DFT results

Calculations on Bi2Se2Te (space group R3m) (+1% equibiaxial strain in (0001)) with PBE0 yield a theoretical lowest direct bandgap of 1.243 eV. In experiments on unstrained Bi2Se2Te (alloy, R-3m), the band gap is 0.25 eV (ARPES at 10-80 K).
Calculations on CsCdP3O6 (space group R3) with HSE06@PBE yield a theoretical lowest direct bandgap of 4.634 eV.